DFT results

At the HSE06 level, ZnGa2GeAs4 (space group I-4, tetragonal) shows a calculated energy gap of 0.95 eV.
According to r2SCAN, a (10-12)-oriented surface of iridium trioxide (IrO3) (space group P6_322, hexagonal) has an electron work function of 6.94 eV.
According to HSE06, ordered PbSe0.5S0.5 (space group R-3m, rhombohedral) has a calculated energy gap of 0.76 eV. As measured, PbSe0.5S0.5 (alloy, Fm-3m) has a band gap of 0.33 eV (300 K).
At the r2SCAN+rVV10 level, KGaAl2SnP4 (space group P6_3mc, hexagonal) (temperature: 300) shows a r2SCAN BTE lattice thermal conductivity along c at 300 K of 2.30 W m⁻¹ K⁻¹.
At the r2SCAN level, Hg2ZnTe3 (space group Cc) shows a magnetic moment per atom of 0.00 μB/atom.
According to r2SCAN+rVV10, a (001)-oriented surface of PtSnSe (space group Pbca, orthorhombic) has a valence band maximum below the vacuum level of 5.31 eV.
According to r2SCAN+rVV10, SiAsS (space group P-1, triclinic) has a calculated minimum direct band gap of 2.02 eV.
At the r2SCAN level, La2RuIrB2 (space group P2_1, monoclinic) shows a r2SCAN resistivity of a square wire of width 8 nm at 300 K of 121.4 uOhm cm.
According to r2SCAN with the gap of HSE06, with independent particles, indium(I) chloride (InCl) (space group Cmcm, orthorhombic) has a 193 nm k value of the film of 1.77 and a refractive index n of the film at 193 nm of 1.48.
According to r2SCAN+rVV10, CsScO2 (space group Pbca) has a volumetric mass density of 4.32 g/cc, a formation energy ΔE_cp relative to the most competing phases of -8 meV atom⁻¹ and a cohesive energy (E_coh) of 5.65 eV per atom.
At the r2SCAN level, ScAl7As (space group P4/nmm, tetragonal) (treated as non-magnetic) shows a formation energy from the elements of -0.25 eV per atom.
According to r2SCAN, K2MgH2F2 (space group I4/mmm) has a magnetic moment per atom of 0.00 μB/atom.
According to HSEsol, Be6Al4Si8C11N4 (space group P3m1, trigonal) has a calculated energy gap of 2.10 eV.
According to Boltzmann equation in r2SCAN+U, CoAl(BO3)2 (space group P2/c) has a relative contribution of phonon coherences to the lattice thermal conductivity at 300 K (BTE, r2SCAN+U) of 1.12 %, a ratio of κ_ph along the most conductive direction to that along the least conductive (300 K, Boltzmann equation, r²SCAN+U) of 1.17, a r2SCAN+U BTE phonon thermal conductivity κ_ph in the direction of poorest heat conduction at 300 K of 40.41 W m⁻¹ K⁻¹, a mean fractional linewidth ⟨Γ/ω⟩ at T = 300 K from the r2SCAN+U phonon Boltzmann equation of 0.49 % and a r2SCAN+U direction-averaged lattice thermal conductivity κ_L at 300 K of 43.7 W m⁻¹ K⁻¹.
According to HSE06, CsSrAsSe4 (space group Pnma, orthorhombic) has a calculated energy gap of 2.16 eV.
At the r2SCAN level, CaMgCd2O4 (space group Pmn21) shows a hydrostatic piezoelectric strain constant of 16.9 pC/N, a minimum principal converse piezoelectric coefficient d with the field along the polar axis of -37.0 pC/N, a maximum shear piezoelectric coefficient of 95.2 pC/N and a max. thickness-shear k² of 52.5 %.
According to r2SCAN+U, Nd2CuSbO7 (space group Imma, orthorhombic) (remark: 4f moments left out) has a site magnetic moment (max.) of 0.98 μ_B, a μ_0M_s of 0.00 T and an energy of the lowest non-ferromagnetic order relative to the ferromagnetic state of -36 meV per magnetic atom.
At the Boltzmann equation in r2SCAN+U, with Mg's mass set to 200 level, magnesium chromite (MgCr2O4) (space group Fd-3m, cubic) (temperature: 600, mass of: Mg, mass: 200.0) shows a mean phonon Γ/ω at 600 K (r2SCAN+U BTE, atomic mass of one species altered) of 1.21 %, a relative coherence contribution to the lattice thermal conductivity at 600 K (BTE, r2SCAN+U, mass of one element modified) of 4.56 %, a relative contribution of four-phonon processes to the scattering of heat-carrying modes at 600 K, from the r²SCAN+U Boltzmann transport equation with the atomic mass of one element modified of 7.4 % and a phonon mean free path at 50% cumulative lattice thermal conductivity at 600 K (BTE, r2SCAN+U, one element's mass changed) of 62.7 nm.
At the Boltzmann equation in the hybrid HSE06 level, ordered Sn0.5Ge0.5O2 (space group P2_1/c, monoclinic) (temperature: 300) shows an orientation-averaged phonon thermal conductivity at 300 K calculated with the HSE06 hybrid functional of 20.7 W m⁻¹ K⁻¹, a LTC in the most thermally resistive direction at 300 K from the phonon Boltzmann equation at the HSE06 level of 17.24 W m⁻¹ K⁻¹, a HSE06 Boltzmann-transport lattice thermal conductivity anisotropy (highest/lowest direction) at 300 K of 1.57, a mean ratio of phonon linewidth to phonon frequency at 300 K from the Boltzmann equation with HSE06 force constants of 1.14 % and a HSE06 BTE fraction of phonon thermal conductivity arising from intermode tunneling at 300 K of 1.73 %.
At the HSE06 level, boron oxide (B2O3) (space group I2_13, cubic) shows a calculated energy gap of 8.50 eV. In the lab, B2O3 (amorphous) shows an optical gap of 7.2 eV (UV absorption edge).
According to r2SCAN+U, a (20-1)-oriented surface of Na2NiTiO4 (space group C2/c, monoclinic) has a valence band maximum below the vacuum level of 4.66 eV.
At the r2SCAN level, Hf3N4H (space group P4mm, tetragonal) shows a volumetric mass density of 11.11 g/cc, a formation energy ΔE_cp relative to the most competing phases of 137 meV atom⁻¹, a cohesive energy (E_coh) of 6.62 eV per atom and a N(E_F) of 0.12 per eV per atom.
According to PBEsol, KHg2F6 (space group R32) has a volume per atom of 18.2 Å³ per atom.
According to r2SCAN, Sr4PtSb2 (space group I-42d) has a bulk modulus B_0 of 35 GPa.
At the r2SCAN level, RaPbF6 (space group R-3) shows a magnetic moment per atom of 0.00 μB/atom.
At the Boltzmann transport at a constant relaxation time (r2SCAN's bands fitted to HSE06's, with spin-orbit coupling) level, HfTe (space group P-6m2, hexagonal) shows a Seebeck coefficient at 600 K and a hole concentration of 10²⁰ cm⁻³ in the constant relaxation time approximation of 54 uV/K, a thermoelectric power factor (PF) anisotropy ratio, best/worst axis, with electron doping optimized for the best axis (T = 600 K) of 1.1, a complexity factor (n-type, 10²⁰ carriers/cm³, 600 K) of 11.2 and a p-type Fermi surface complexity factor N_v*K* at 10²⁰ cm⁻³ and 600 K of 2.7.
At the r2SCAN level, a (100)-oriented surface of NaBaMgGeN3 (space group C2/m, monoclinic) shows a specific surface energy of 0.88 J m-2.
At the HSE06 level, TmOCl (space group R-3m, rhombohedral) (remark: 4f levels left out) shows a calculated energy gap of 6.01 eV.
At the r2SCANh level, CdSb2 (space group I4_122, tetragonal) shows a formation energy from the elements of -0.08 eV per atom.
According to r2SCAN, Co17Al15 (space group P4/mmm, tetragonal) has a modulus of rigidity of 117 GPa and an E of 289 GPa.
At the r2SCAN level, La3YO6 (space group R-3) shows a bulk modulus B_0 of 125 GPa.
At the r2SCAN level, a (11-20)-oriented surface of NaHf3Pt3CuSn2Sb2 (space group R3m, rhombohedral) shows an electron work function of 4.16 eV.